Compound, Symmetry, Case, Functional, Remark, Result, lab value
niobium molybdenum aluminum carbide NbMoAlC, P-6m2, "Cd-on-Al substitution (Cd_Al) (next to 6 Al and 6 Nb), 25% Cd substitution", GGA-PBE, -, DOS within ~0.4 eV of EF 0.542 states/eV per atom, -
manganese zinc sulfide Mn3ZnS4, Pm-3m, -, DFT-LDA, -, DOS within ~0.4 eV of EF 0.623 states/eV per atom; near-EF spin polarization -34.26 %; G_Hill 50.52 GPa; E_Hill 128.4 GPa; max. Γ phonon freq. (computed cell) 314.3 cm^-1; maximum local spin moment 3.390 μ_B, -
Si2CGe, P3m1, "neutral C monovacancy (V_C) (site 1 of 2), 32 atoms per supercell", GGA-PBE, doubtful, DOS within ~0.4 eV of EF 0.206 states/eV per atom, -
Ge2SiC, R3m, "Al substituting for Si, 1 in 7", GFN1-xTB (tight binding), -, DOS within ~0.4 eV of EF 0.197 states/eV per atom, -
titanium niobium nitride Ti6NbN7, R-3m, "C-on-N substitution (C_N) (site 1 of 4), 4.76% C substitution", vdW-DF-cx, -, DOS within ~0.4 eV of EF 0.420 states/eV per atom, -
zirconium tantalum niobium nitride ZrTa2Nb3N6, Amm2, "O-on-N substitution (O_N) (next to 3 Nb, 2 Ta and 1 Zr), 8.33% O substitution", GGA-PBEsol, -, DOS within ~0.4 eV of EF 0.250 states/eV per atom, -
rock salt YSe, -, "neutral interstitial H atom (H_i), 32 atoms per supercell", DFT-LDA, -, DOS within ~0.4 eV of EF 0.504 states/eV per atom, -
ordered TiGe0.75Si1.25, C2, "Sb-on-Si substitution (Sb_Si) (next to 3 Ge, 2 Si and 5 Ti), 20% Sb substitution", r2SCAN meta-GGA, -, DOS within ~0.4 eV of EF 0.312 states/eV per atom, -
Al3N2P, P3m1, -, BLYP, -, DOS within ~0.4 eV of EF 0.039 states/eV per atom, -
tantalum molybdenum nitride TaMoN2, Pmm2, "neutral Mo monovacancy (V_Mo), 32 atoms per supercell", GGA-PBE, -, DOS within ~0.4 eV of EF 0.270 states/eV per atom, -
Be4PdZn, F-43m, "In substituting for Zn, 1 in 4", vdW-DF-C09, -, DOS within ~0.4 eV of EF 0.157 states/eV per atom, -
L12 Fe3Ni, -, -, rev-vdW-DF2, -, DOS within ~0.4 eV of EF 1.470 states/eV per atom; near-EF spin polarization 17.07 %; maximum local spin moment 1.706 μ_B, -
hafnium tungsten nitride HfWN2, P3, "neutral W monovacancy (V_W) (6-fold site), 36 atoms per supercell", DFT-LDA, -, DOS within ~0.4 eV of EF 0.246 states/eV per atom, -
NaCl-type HgTe, -, -, DFT-LDA, -, DOS within ~0.4 eV of EF 0.512 states/eV per atom, -
TiNbCN, R3m, -, rev-vdW-DF2, -, DOS within ~0.4 eV of EF 0.349 states/eV per atom, -
HfMoN2, P3m1, "Na substituting for Hf, 1 in 9", r2SCAN meta-GGA, -, DOS within ~0.4 eV of EF 0.482 states/eV per atom, -
cobalt copper oxide CoCuO4, Cmmm, "Zn-on-Cu substitution (Zn_Cu), on 1 of 4 sublattice sites", GGA-PBEsol, -, DOS within ~0.4 eV of EF 0.723 states/eV per atom; near-EF spin polarization -22.42 %; net magnetic moment of the simulation cell (spin only) 8.543 μ_B; maximum local spin moment 0.950 μ_B, -
Mg-In compound Mg5In, P-62m, "Sn-on-In substitution (Sn_In), on 1 of 6 sublattice sites", r2SCAN meta-GGA, doubtful, DOS within ~0.4 eV of EF 0.375 states/eV per atom, -
W4Ge3Si5, Cm, "neutral Si-on-Ge antisite (site 1 of 3), 36-atom cell", r2SCAN meta-GGA, -, DOS within ~0.4 eV of EF 0.135 states/eV per atom, -
tantalum titanium selenide TaTi2Se6, -, 2D form, r2SCAN meta-GGA, -, DOS within ~0.4 eV of EF 0.445 states/eV per atom, -
Si3CGe2, P3m1, "neutral Si monovacancy (V_Si) (next to 4 Ge), 24 atoms per supercell", r2SCAN meta-GGA, -, DOS within ~0.4 eV of EF 0.211 states/eV per atom, -
CoSBr, -, 2D form, GGA-PBE, -, DOS within ~0.4 eV of EF 0.338 states/eV per atom, -
Heusler LiPd2Ge, Fm-3m, "Al substituting for Ge, 25% Al", rSCAN, -, DOS within ~0.4 eV of EF 0.427 states/eV per atom, -
Ni-Mn-In compound Ni2MnIn, Fm-3m, -, GGA-PBE, -, DOS within ~0.4 eV of EF 0.669 states/eV per atom; near-EF spin polarization -32.80 %; maximum local spin moment 3.473 μ_B, "ordered moment = 3.7 μB (for Mn, 15 K, XMCD)"